DFT results

| crystal | space group | system | functional | remark | result | experiment |
|---|---|---|---|---|---|---|
| 3R-CuGaO2 | - | ruthenium dopant on a gallium site, with 14.3% ruthenium | LDA+U | doubtful | theoretical width of the largest electronic gap close to EF 0.347 eV | undoped CuGaO2 (R-3m): band gap 2.55 eV (powder, optical absorption) |
| Ca4Mg5Sc | #123 | - | MACE-MPA-0 (machine-learned potential) | - | average volume per atom 29.3 Å³ per atom | - |